Calculated properties

Within r2SCAN, yttrium nickel borocarbide (I4/mmm) is found to have a cell volume per atom of 10.7 Å^3/atom.
Within PBEsol, strontium lithium nitridoaluminate (P1̄) is found to have a cell volume per atom of 11.4 Å^3/atom.
Within r2SCAN+rVV10, Sn₂RbBr₅ (I4/mcm) is found to have a cell volume per atom of 31.9 Å^3/atom.
YGG (yttrium gallium garnet) was studied in PBE, where its cell volume per atom equals 12.0 Å^3/atom. When it is measured, the volume is 11.55 Å³/atom (diffraction).
calcium stannate (Pnma) was studied in r2SCAN0, where its cell volume per atom equals 12.1 Å^3/atom. Experimentally, CaSnO3 (Pnma) has a volume of 12.42 Å³/atom (diffraction).
Within r2SCAN+D3, ZrPt (Cmcm) is found to have a cell volume per atom of 18.9 Å^3/atom. As measured, ZrPt (Pm-3m) has a volume of 18.13 Å³/atom (diffraction).
Within LAK, NdFeO3 (Pnma) is found to have a cell volume per atom of 12.2 Å^3/atom. As measured, it has a volume of 11.82 Å³/atom (293 K, diffraction).
Within vdW-DF2, cubic ruthenium diselenide is found to have a cell volume per atom of 20.1 Å^3/atom. In experiments on it, the volume is 17.41 Å³/atom (diffraction).
Within B3LYP, CuLa₃GeSe₇ (P6₃) is found to have a cell volume per atom of 27.3 Å^3/atom. In experiments on CuLa3GeSe7 (P63), the volume is 25.46 Å³/atom (diffraction).
1T-platinum disulfide (P3̄m1) was studied in PBEsol, where its cell volume per atom equals 17.6 Å^3/atom. When it is measured, the volume is 18.26 Å³/atom (diffraction).
bcc niobium was studied in MS2, where its cell volume per atom equals 17.8 Å^3/atom. As measured, it has a volume of 18.07 Å³/atom (diffraction).
ZrSeS (P3m1) was studied in rev-vdW-DF2, where its cell volume per atom equals 23.8 Å^3/atom.
Within revPBE, europium iron garnet (Ia3̄d) is found to have a cell volume per atom of 12.7 Å^3/atom. Experimentally, it has a volume of 12.20 Å³/atom (diffraction).
Cs₂Sb (Pnma) was studied in LDA, where its cell volume per atom equals 43.5 Å^3/atom. In the lab, it shows a volume of 46.27 Å³/atom (diffraction).
BiTeI (P3m1) was studied in SCAN, where its cell volume per atom equals 39.5 Å^3/atom.
D022 titanium trialuminide was studied in r2SCANh, where its cell volume per atom equals 15.6 Å^3/atom.